Simulation summary

Calculations on alpha-LiMgP with NEVPT2 yield a Co(II) ⁴T1(F) d–d band energy of 0.696 eV and a d–d excitation energy to the ⁴T_1(P) state of Co(II) of 2.24 eV.
Calculations on interstitial Co in 3R-MoSe2 with the study of a defect (r2SCAN+rVV10, against HSE06's band edges) yield a defect formation energy at mid-gap under the most favorable growth conditions of 1.57 eV and an energy to form the interstitial from its elemental reservoir at a mid-gap Fermi level of 1.57 eV.
Calculations on HfTe3 (P2_1/m) (compare: mixture) with DFT (LDA) yield a V0 (LDA) of 27.10 Å^3/atom and an energy of formation ΔEf (DFT-LDA) of -0.643 eV/atom.
With DFT-r2SCAN, we obtain for Li2MgGeTe4 (I-42m) a net magnetization of 0.0 μ_B/atom.
With DFT-r2SCAN, we obtain for ordered RbMg0.5Zn0.5F3(110) (P4/mmm) (remark: from the mean of two faces 2.0 eV apart; about 0.7 eV more on a face of like energy) an electron affinity χ from a semilocal functional of 0.72 eV and an ionization energy (IE) calculated with a semilocal XC functional of 6.71 eV.
With the study of a defect in DD-RSH-CAM (with r2SCAN's lattice and size correction), we obtain for a Na-on-Mg substitution in MgPdF6 (R-3) a defect acceptor ionization energy EA − EV from DD-RSH-CAM of 2.46 eV and a min(ET − EV, EC − ET) for the deepest defect level in DD-RSH-CAM of 2.46 eV.
With DFT-r2SCAN, we obtain for BiInO2 (P6_3/mmc) a minimum site-exchange energy of two unlike atoms of 1.56 eV.
Calculations on Cr5Ga (P-3m1) with DFT-r2SCAN yield a largest local moment of 2.61 Bohr magnetons, a magnetization of 0.44 T and an absolute DOS spin polarization at EF of 100 %.
With a search for surface states (r2SCAN), we obtain for YAlN2 (Pmc2_1) (remark: may differ on a face or cut of like energy) a theoretical intrusion of empty surface bands into the bulk gap of 0.50 eV, a theoretical energy by which filled surface states extend into the bandgap of 0.00 eV and a theoretical combined extension of occupied and unoccupied surface states into the gap of 0.50 eV.
Calculations on MnSb2Se4 (C2/m) with r2SCAN+rVV10 yield a formation enthalpy of -0.5 eV/atom.
Calculations on Pd3Sb(012) (Pmmn) with DFT-r2SCAN yield a surface energy γ of 1.1 J/m².
Calculations on BaCu2GeTe4 (Ama2) with DFT-HSE06 yield a theoretical smallest direct gap of 0.48 eV and a theoretical band gap including spin-orbit coupling of 0.19 eV.
Calculations on Ca2PN3 (Cmc2_1) with DFT-r2SCAN yield a volumetric mass density of 3.08 g/cm³, an energy relative to competing phases of 99 meV atom⁻¹ and a cohesive energy Ec of 4.88 eV/atom.
With DFT-r2SCAN, we obtain for Mg5CdO6 (C2/m) an O vacancy formation energy E_vac at the surface of 4.86 eV.
With DFT-r2SCAN, we obtain for Hf4Ni4Si7 (I4/mmm) a bulk modulus K of 183 GPa.
With r2SCAN+rVV10, we obtain for CoGa2Se4 (P-3m1) an E_exf per unit area of 16.3 meV/Å^2 and an exfoliation energy excluding the vdW contribution of 2.81 meV/Å^2.
With r2SCAN+rVV10, we obtain for Zr2PSe2(0001) (R-3m) a vacuum work function of 5.5 eV.
With r2SCAN+rVV10, we obtain for Sr3SiO (Pnma) a cell volume per atom of 25 Å^3/atom. Measurements on Sr3SiO (Pnma) find a volume of 25.54 Å³/atom (diffraction).
With DFT-r2SCAN, we obtain for YNbN2 (Pnma) (elements: metals) a minimum site-exchange energy of two unlike atoms of 2.63 eV.
With DFT-r2SCAN, we obtain for CrBe16Sn7Ge8As32 (P-4) a modulus of rigidity of 50 GPa and a Young's modulus (Y) of 122 GPa.
With DFT-r2SCAN, we obtain for ordered Mg0.25Cd0.5Zn0.25Te (I-4) an electronic part of the relative permittivity at the r²SCAN level of 6.80.
Calculations on Ag2HgSiTe2S2 (C2) with r2SCAN with spin-orbit coupling yield a spin splitting at the top of the valence band with the r2SCAN meta-GGA of 98 meV, a VBM k-linear spin-splitting strength (r2SCAN+SOC) of 0.80 eV Å, a proportion of Rashba-type spin texture at the VB edge calculated with r²SCAN of 38 %, a uniaxial share of the spin texture around the valence band maximum, calculated with r2SCAN of 100 % and an overall uniaxial spin fraction at the valence band maximum in r²SCAN of 95 %.
Calculations on TiCoBi (F-43m) with RPBE (remark: −0.06 eV on another face) yield a nitrogen adsorption energy calculated with the RPBE functional of -0.81 eV.
Calculations on NaSbSe2 (R-3m) with a fit to the RPA's screening (on r2SCAN's bands) yield a range-separation parameter of 1.15 Å⁻¹.
Calculations on ordered Hg0.25Cd0.75Te (I-42m) with HSE06+D3 yield a theoretical energy gap of 1.3 eV. Experiment gives Hg0.25Cd0.75Te (alloy, F-43m) an optical gap of 1.03 eV (film, electrodeposited, annealed at 300 C, optical absorption).
Calculations on Sr2ZnP2 (Cmc2_1) with DFT-HSE06 yield a theoretical energy gap of 1.5 eV.
Calculations on Pd6S (P-31c) with DFT-r2SCAN yield a theoretical energy gap of 0.0 eV.
With DFT-r2SCAN, we obtain for cubic BaSi2(421) (remark: may be polar) a surface energy γ of 0.8 J/m².
Calculations on Nb24B16P (I4/m) (spin-restricted) with DFT-r2SCAN yield a theoretical energy gap of 0.0 eV.
Calculations on α-Ga2O3 with DFT-r2SCAN yield a net magnetization of 0.0 μ_B/atom.
With an optimally tuned hybrid (PBE-based, with a spin-orbit correction), we obtain for As4Se4 (P2_1/c) a min. direct gap minus Eg (optimally tuned hybrid DFT) of 0.34 eV.
Calculations on Ti16Al48B (Fm-3m) (spin-restricted) with DFT-r2SCAN yield a cell volume per atom of 15 Å^3/atom.